Simulation summary

formula & space group & functional & remark & calculated band gap [eV] & observed \\
\hline
BiLi₂Cs & #59 & HSE06 & - & 0.84 & - \\
PdNaRbH₂ & #107 & HSE06 & - & 0.63 & - \\
double perovskite ZrMgLa₂O₆ & - & HSE06 & - & 5.98 & - \\
CuBi₂Br₃ & #12 & vdW-DF-cx & - & 0.32 & - \\
AuGdLa & #38 & r2SCAN & - & 0.00 & - \\
ilmenite-type TiZnO₃ & - & DD-r2SCANH with spin-orbit coupling & - & 5.24 & band gap = 3.1 eV \\
SrRbCl₃ & #62 & r2SCAN+rVV10 & - & 5.78 & - \\
ZnMgSe₂ & #26 & HSE06 & - & 2.96 & - \\
vacancy-ordered double perovskite TiCs₂I₆ & - & an optimally tuned hybrid with spin-orbit coupling & - & 2.63 & band gap = 1.02 eV \\
IrW₂B₆ & #166 & r2SCAN & - & 0.00 & - \\
monoclinic SnCu₂S₃ & - & HSE06 & - & 0.59 & - \\
Mn₄Na₃Te₆ & #12 & r2SCAN & - & 0.00 & - \\
Na₃TeF₇ & #8 & r2SCAN+rVV10 & - & 4.62 & - \\
NaB₂F₇ & #4 & HSE06 & - & 10.47 & - \\
RaLiSeF & #166 & r2SCAN+rVV10 & - & 2.88 & - \\
AuK₂As & #164 & HSE06 & - & 0.81 & - \\
GaI₃ & #148 & r2SCAN+D4 & - & 1.49 & - \\
AlO₂H & #31 & PBE0 & - & 8.55 & - \\
CuLa₂KTe₆ & #15 & HSE06 & - & 0.35 & - \\
NbLa₂KO₆ & #14 & HSE06 & - & 5.23 & - \\
ScHoO₃ & #63 & HSE06 & 4f levels left out & 3.82 & ScHoO3 (Pnma): band gap = 5.95 eV (film, ellipsometry) \\
spinel Al₂MgS₄ & - & HSEsol & - & 3.41 & Al2MgS4 (Pnma): band gap = 4.14 eV (single crystal, 300 K, optical energy gap) \\
Hg₂P₂Se₆ & #148 & HSE06 & - & 1.79 & - \\
Al₃CaLiN₄ & #88 & HSE06 & - & 4.26 & - \\
AlGdO₃ & #140 & r2SCAN & - & 4.19 & AlGdO3 (Pnma): optical gap = 7.08 eV (host exciton energy) \\
Li2SrCrN3 & Pbca & HSE06 & - & 2.31 & - \\
CaC₂ & #12 & evGW0 & - & 5.09 & - \\
Fe₃Ca₂Sr₃O₁₂ & #146 & r2SCAN+U & - & 0.00 & - \\
BiTlCs₂F₆ & #225 & HSE06 & - & 4.10 & - \\
OsCu₂Na₃O₆ & #2 & r2SCAN & - & 1.12 & - \\
Hf2SnO6 & P21/c & r2SCAN & - & 3.94 & - \\
AgNaBr₄ & #2 & HSE06 & - & 0.99 & - \\